{"compound": "Hf2Sn2S5Se3", "space_group": "P3m1, No. 156", "system": "I atom occupying a S lattice site (site 4 of 5), 1-in-15 replacement", "method": "HSE06+D3(BJ)", "remark": "doubtful", "calculated widest gap near the Fermi level [eV]": 1.088}
{"compound": "(100)-oriented MoPt8 surface", "space_group": "I4/mmm, No. 139", "system": "thickness t = 8.3 Å", "method": "SCAN+rVV10", "remark": "doubtful: it includes the strain energy of another functional's geometry", "surface energy [J/m²]": 2.4}
{"compound": "ZnTe (zinc telluride)", "space_group": "P63mc, No. 186", "method": "HSE06@PBE", "calculated smallest direct gap [eV]": 2.108, "lab value": "ZnTe (cubic, F-43m): band gap = 2.26 eV (300 K)"}
{"compound": "ordered Hg0.125Zn0.875S", "space_group": "Cm, No. 8", "method": "r²SCAN", "calculated widest gap near the Fermi level [eV]": 1.947, "calculated gap between filled and empty levels [eV]": 1.947}
{"compound": "CeAl2Ge2", "space_group": "P-3m1, No. 164", "system": "neutral Al vacancy, 30 atoms/cell", "method": "PBEsol+SOC", "density of states within about 0.4 eV of the Fermi level [states/eV per atom]": 1.644, "net spin moment of the cell [μB]": 4.65, "largest spin moment on one atom [μB]": 0.666, "largest orbital moment on one atom, in size [μB]": 0.532}
{"compound": "SrLaAgIn", "system": "(110) film, about 8 Å thick", "method": "r²SCAN", "work function [eV]": 3.2}
{"compound": "pyrite-type PdN2", "space_group": "Pa-3", "system": "Cd substituting for Pd, 6.25% Cd", "method": "vdW-DF2", "remark": "doubtful: the cell isn't fully relaxed", "calculated gap between filled and empty levels [eV]": 0.000}
{"compound": "Sc2Bi2Sb2Te9", "space_group": "Cm, No. 8", "system": "two-dimensional crystal, 1L", "method": "N12", "calculated smallest direct gap [eV]": 1.054}
{"compound": "(100)-oriented RuAl2 surface", "space_group": "Fddd, No. 70", "system": "thickness t = 5.9 Å", "method": "HLE16", "work function [eV]": 5.0}
{"compound": "delafossite PtCoO2", "system": "Cu atom occupying a Pt lattice site, 1-in-7 replacement", "method": "r2SCAN+rVV10", "remark": "doubtful: the average over energy may be far from the value at the Fermi level itself, and can even change the other way", "density of states within about 0.4 eV of the Fermi level [states/eV per atom]": 0.141}
{"compound": "Hf3S4Se2", "space_group": "P31m", "system": "neutral S-on-Se antisite, 27-atom cell", "method": "HSE06+D3(BJ)", "calculated widest gap near the Fermi level [eV]": 1.700, "calculated gap between filled and empty levels [eV]": 1.700}
{"compound": "HfZrSn2Se8", "space_group": "P-3m1, No. 164", "system": "P atom occupying a Se lattice site (site 2 of 4), 1-in-24 replacement", "method": "r2SCAN+D3(BJ)", "remark": "doubtful", "calculated widest gap near the Fermi level [eV]": 0.345}
{"compound": "PtCu3", "space_group": "I4/mmm, No. 139", "system": "Pd atom occupying a Cu lattice site (site 2 of 2), 1-in-24 replacement", "method": "mBEEF", "remark": "doubtful: it includes the strain energy of another functional's geometry", "substitution energy [eV]": 0.2}
{"compound": "Bi4AlGa3O12", "space_group": "P2, No. 3", "method": "r²SCAN", "hole mass (harmonic mean over directions) [m_e]": 1.346, "energy of mixing from BiGaO3 and BiAlO3 in the Pcca structure [meV/atom]": 1.842}
{"compound": "VWAl", "space_group": "P3m1", "system": "(11-20) surface, 4.3 Å film", "method": "vdW-DF-C09", "remark": "doubtful: it includes the strain energy of another functional's geometry", "surface energy [J/m²]": 3.0}
{"compound": "RbAuSeS2", "space_group": "C2/c", "system": "(100) surface, 9.1 Å film", "method": "HSE06", "remark": "doubtful: the cells may differ in a second way, such as a distortion that only some of them made, so their differences needn't come from the stated change", "electron affinity [eV]": 2.8}
{"compound": "(11-20)-oriented BaInTeO6 surface", "space_group": "P312, No. 149", "system": "thickness t = 5.5 Å", "method": "HSE06", "calculated band gap [eV]": 0.0}
{"compound": "PdNi2Sn4", "space_group": "R-3m", "system": "(0001) surface, 8.9 Å film", "method": "HISS", "remark": "doubtful: it includes the strain energy of another functional's geometry", "surface energy [J/m²]": 1.1}
{"compound": "Ba2CaPd3Bi4", "space_group": "P-4m2, No. 115", "method": "PBEsol", "density of states within about 0.4 eV of the Fermi level [states/eV per atom]": 0.461}
{"compound": "Sr2BiF2", "system": "film, in (101) orientation,, thickness: approx. 8 Å, indexing: ordered cell, substitution: Cl for outermost F", "method": "LDA", "density of states within about 0.2 eV of the Fermi level [states/eV per atom]": 0.312}
{"compound": "Sc4SbS3", "space_group": "P63/mmc, No. 194", "system": "Mn atom occupying a Sb lattice site, 1-in-6 replacement", "method": "r²SCAN", "lattice constant a [Å]": 3.717, "lattice constant c [Å]": 25.75, "mean distance from the doped site to its 6 nearest neighbours [Å]": 2.975, "change in volume per atom [%]": -0.592}
{"compound": "(110)-oriented V5Cr3 surface", "space_group": "P4/mmm, No. 123", "system": "thickness t = 4.1 Å", "method": "HSE06", "remark": "doubtful: it includes the strain energy of another functional's geometry", "surface energy [J/m²]": 3.1}
{"compound": "Mg4YCu", "space_group": "Cmmm, No. 65", "system": "Cd atom occupying a Mg lattice site (site 2 of 6), 1-in-32 replacement", "method": "r2SCAN+SOC", "density of states within about 0.4 eV of the Fermi level [states/eV per atom]": 0.493}
{"compound": "scheelite-type CaMoO4", "space_group": "I41/a", "system": "(101) surface, 14.2 Å film", "method": "HISS", "calculated band gap [eV]": 5.9, "lab value": "bulk CaMoO4 (I41/a): band gap = 3.87 eV (powder, optical band gap)"}
{"compound": "(010)-oriented Ga3AlAs2Sb2 surface", "space_group": "Cm, No. 8", "system": "thickness t = 10.5 Å", "method": "PBEsol", "electron affinity [eV]": 4.3}
{"compound": "TiIr3", "space_group": "P63/mmc, No. 194", "system": "Nb atom occupying a Ti lattice site, 1-in-6 replacement", "method": "TM", "density of states within about 0.4 eV of the Fermi level [states/eV per atom]": 0.768}
{"compound": "Ti4AlN3", "space_group": "P63/mmc", "system": "B substituting for N (site 2 of 2), 4.17% B", "method": "PBEsol", "remark": "doubtful: the moment doesn't fit the electron count, so bands are partly filled on this k-mesh", "net spin moment of the cell [μB]": 0.929, "largest spin moment on one atom [μB]": 0.047}
{"compound": "(0001)-oriented Pt2Au surface", "space_group": "P-3m1, No. 164", "system": "thickness t = 7.0 Å", "method": "SG4", "remark": "doubtful", "density of states within about 0.2 eV of the Fermi level [states/eV per atom]": 1.481}
{"compound": "ordered Ta0.25Nb1.75N", "space_group": "P3m1, No. 156", "method": "PBEsol", "density of states within about 0.4 eV of the Fermi level [states/eV per atom]": 0.405}
{"compound": "Sn4Ge4S3Se5", "space_group": "Pm, No. 6", "system": "Te atom occupying a S lattice site (site 2 of 3), 1-in-6 replacement", "method": "r2SCAN+rVV10", "substitution energy [eV]": 0.6}
{"compound": "(110)-oriented Mn2Zn5 surface", "space_group": "C2/c, No. 15", "system": "thickness t = 8.6 Å", "method": "HSE06", "remark": "not the ground state; doubtful: it includes the strain energy of another functional's geometry", "surface energy [J/m²]": 1.1}
{"compound": "ordered Zr0.25Ti0.75N", "space_group": "Pmmm, No. 47", "method": "PBEsol", "density of states within about 0.4 eV of the Fermi level [states/eV per atom]": 0.402}